Calculated properties

GGA-PBE gives hexagonal TaNbC2 [P-6] (+0.75% uniaxial strain along [0001]) a mean atomic volume of 12.2 Å³/atom. LAK gives trigonal Rh3Si2 [P-3m1] (-1% biaxial strain in the (0001) plane) a near-Fermi-level density of states (DOS, window half-width ≈ 0.2 eV) of 0.247 states/eV per atom, a strain energy E_s of 2.515 meV per atom and an average of the two in-plane principal stresses (tension taken as positive) of -2.657 GPa. LDA gives TiHfCN [P4/mmm] a mean atomic volume of 10.5 Å³/atom. GGA-PBEsol gives t-hafnium oxide (-0.8% biaxial strain in the (001) plane) (remark: without LO-TO splitting) a highest optical phonon frequency at Γ of 691 1/cm. As measured, unstrained HfO2 (P21/c) has a highest zone-centre phonon of 773 cm⁻¹ (Raman scattering). PBE0@PBE gives a 2D form of indium monoselenide an E_vac − E_CBM of 3.88 eV. r²SCAN gives tetragonal CuNiSn [I4/mmm] (remark: doubtful: it includes the strain energy of another functional's geometry) an enthalpy of formation of -0.07 eV atom⁻¹. r²SCAN gives trigonal MgCuNF [P3m1] a near-Fermi-level density of states (DOS, window half-width ≈ 0.2 eV) of 1.110 states/eV per atom and a Fermi-surface average of v_F of 1.261 10⁵ m/s. GGA-PBEsol gives monoclinic Nb2TiWO8 [Cm] (at 9 GPa) a near-Fermi-level density of states (DOS, window half-width ≈ 0.4 eV) of 0.274 states/eV per atom. GGA-PBE predicts that orthorhombic Er3Mn4Co5Pb6 [Cmmm] has a unit cell dimension a of 9.802 Å, a length of lattice vector b of 17.10 Å and a unit-cell parameter c of 4.399 Å. GGA-PBEsol predicts that triclinic Ge2BiSbTe5 [P1] (P1 order with 67% unlike pairs) has a mean atomic volume of 30.4 Å³/atom. r²SCAN predicts that orthorhombic Ca2OsO4 [Cmce] has a mean atomic volume of 12.8 Å³/atom. rVV10 gives orthorhombic vanadium(III) oxychloride [Pmmn] a largest on-site spin moment of 1.495 μ_B. When VOCl (Pmmn) is measured, the ordered moment is 1.48 μB (orthorhombic, for V, 4 K). GGA-PBEsol predicts that hexagonal Ti3Nb2Al3 [P63/mcm] (+1.5% biaxial strain in the (10-10) plane) has a unit-cell parameter c of 5.243 Å, a volumetric mass density of 4.958 g/cm³, an average nearest-neighbor distance of 2.651 Å, a shortest Ti–neighbor distance in the first coordination shell of 2.649 Å, a maximum distance from Ti to its first-shell neighbors of 3.376 Å and a (10-10) out-of-plane strain of -1.593 %. HSE06@PBE gives rhombohedral aluminum fluoride a calculated band gap of 10.28 eV. Measurements on it find a band gap of 11.0 eV (approximate value). GGA-PBEsol predicts that low-temperature 2H-barium manganite has an enthalpy of formation of -2.35 eV atom⁻¹. GGA-PBE predicts that tetragonal MnFePd [I4mm] (+3.6% shear strain between [001] and [100]) has a magnetic moment per atom of 0.00 μ_B/atom. GGA-PBE gives cubic strontium iodide [Fm-3m] a mean atomic volume of 43.7 Å³/atom. In experiments on SrI2 (Pbca), the volume is 41.18 Å³/atom (diffraction). GGA-PBEsol gives monoclinic GeSi3 [Cm] a mean atomic volume of 20.8 Å³/atom. GGA-PBEsol predicts that tetragonal MnFeNi6 [P4/mmm] (-2% biaxial strain in the (001) plane) has a (001) out-of-plane strain of 2.163 %. GGA-PBEsol gives trigonal C5Si7 [P3m1] (at 1.5 GPa) a mean atomic volume of 11.6 Å³/atom. GGA-PBEsol predicts that orthorhombic GaAlPN [Pmm2] has a Debye temperature derived from elastic moduli of 544.6 K. GGA-PBE predicts that orthorhombic PtSi2C2Sn [Imm2] (+2% uniaxial strain along [100], other dimensions held) has an average nearest-neighbor distance of 2.026 Å, a shortest Pt–neighbor distance in the first coordination shell of 2.395 Å and a maximum distance from Pt to its first-shell neighbors of 2.395 Å. GGA-PBEsol predicts that trigonal YInGa2O6 [P-3m1] has an elastic modulus C13 of 142.1 GPa, an elastic modulus C33 of 259.8 GPa, an elastic modulus C44 of 98.49 GPa, a Poisson's ratio (Hill) of 0.318, a polycrystalline longitudinal sound velocity of 6.759 km/s and a transverse elastic wave velocity in the polycrystal of 3.489 km/s. GGA-PBEsol predicts that CsLiAg2Cl6 [I-4m2] (at 1.5 GPa) has a unit cell dimension a of 7.011 Å, a unit-cell parameter c of 9.916 Å, a volumetric mass density of 3.872 g/cm³, an average nearest-neighbor distance of 2.678 Å and a mean first-shell distance ⟨R⟩ for the Ag site of 2.471 Å. GGA-PBEsol gives tetragonal Ca2TiRuO6 [P4/mmm] (remark: doubtful: it includes the strain energy of another functional's geometry) an enthalpy of formation of -2.53 eV atom⁻¹. PBE+D3(BJ) gives trigonal In2PI [P3m1] (-0.8% biaxial strain in the (0001) plane) a calculated band gap of 0.00 eV. MACE-MPA-0 (machine-learned potential) predicts that tetragonal CdAlGaS4 [I-4] (-2% biaxial strain in the (110) plane) has a strain energy E_s of 4.861 meV per atom and an average of the two in-plane principal stresses (tension taken as positive) of -1.691 GPa. GGA-PBEsol gives monoclinic Ti4Nb4C5 [Cm] (+3.6% biaxial strain in the (001) plane, other dimensions held) a near-Fermi-level density of states (DOS, window half-width ≈ 0.4 eV) of 0.513 states/eV per atom, a strain energy E_s of 44.47 meV per atom and an average of the two in-plane principal stresses (tension taken as positive) of 14.62 GPa. LDA predicts that trigonal Mo2SSe2Te [P3m1] (+0.5% biaxial strain in the (0001) plane) has a directionally averaged hole effective mass (harmonic mean) of 0.936 m₀. PET-OMat-S (machine-learned potential) predicts that HfSi [Cmmm] has a mean atomic volume of 17.8 Å³/atom. Experimentally, HfSi (Pnma) has a volume of 16.97 Å³/atom (diffraction). GGA-PBE gives Cs4PbSnSe6 [Cm] (+2% biaxial strain in the (001) plane) a mean atomic volume of 44.7 Å³/atom. SevenNet-0 (machine-learned potential) gives tellurium-I (remark: doubtful: it relaxed to a cell whose proportions differ from the given one's by over 8%) a Hill shear modulus of 3.86 GPa, an E_Hill of 8.34 GPa, an elastic modulus C11 of 17.06 GPa, an elastic modulus C12 of 4.67 GPa, an elastic modulus C13 of 1.08 GPa and an elastic modulus C33 of 1.18 GPa. When it is measured, the shear modulus is 16.7 GPa (polycrystal, 298 K), the Young's modulus is 41 GPa, the C11 is 32.7 GPa (trigonal, single crystal, constant electric field), the C12 is 8.6 GPa (trigonal, single crystal), the C13 is 25 GPa (trigonal, adiabatic) and the C33 is 71.7 GPa (single crystal).